Calculated properties

Crystal & Symmetry & Theory & Remark & Formation energy [eV per atom] & experiment \\
\hline
ordered RbCuMnTe$_{1.5}$S$_{0.5}$ & C2 & DFT-HSE06 & not the ground state & -0.84 & - \\
In$_2$Si$_2$O$_7$ & Fd$\bar{3}$m & SevenNet-0 (machine-learned potential) & - & -2.15 & - \\
VNbTa$_2$N$_4$ & P$\bar{6}$m2 & MS-B86bl & doubtful: it includes the strain energy of another functional's geometry & -1.01 & - \\
CaSr$_2$I$_6$ & C2/m & rVV10 & - & -2.03 & - \\
GaInCa$_3$ & Cmcm & MACE-MPA-0 (machine-learned potential) & - & -0.37 & - \\
sinoite (Si$_2$N$_2$O) & - & DFT-PBEsol & - & -1.77 & formation enthalpy = -888 kJ/mol, or -1.84 eV/atom (powder, 298.15 K, Knudsen-cell mass spectrometry) \\
Ru$_3$Co$_2$MnCa$_3$P$_6$ & F222 & PET-OMat-S (machine-learned potential) & - & -0.87 & - \\
PtZrSe$_2$Te$_2$ & Cm & r2SCAN-L & doubtful: it includes the strain energy of another functional's geometry & -0.79 & - \\